We ran HSE06 on FeSi-type RuGe and found that its computed band gap is 0.65 eV. As measured, RuGe (P213) has a band gap of 0.15 eV (B20 cubic, ceramic, electrical resistivity).
When Ca₂ScRuO₆ (calcium scandium ruthenium oxide) (Fm3̄m) is calculated with PBEsol (remark: not the ground state; doubtful), the lowest optical phonon at the zone centre (negative if imaginary) is -211.1 cm⁻¹.
We ran PBEsol on Mg₂Hg₃STe₄ (R3m) (remark: without LO-TO splitting) and found that its highest zone-center phonon frequency is 263 cm⁻¹.
We ran WC on AlIn₃P₄ (aluminum indium phosphide) (P4̄3m) (-2% uniaxial strain along [111]) and found that its computed smallest direct gap is 1.040 eV. Experiment gives AlIn3P4 (alloy, P63mc) a band gap of 2.05 eV (nanostructure, 300 K, cathodoluminescence).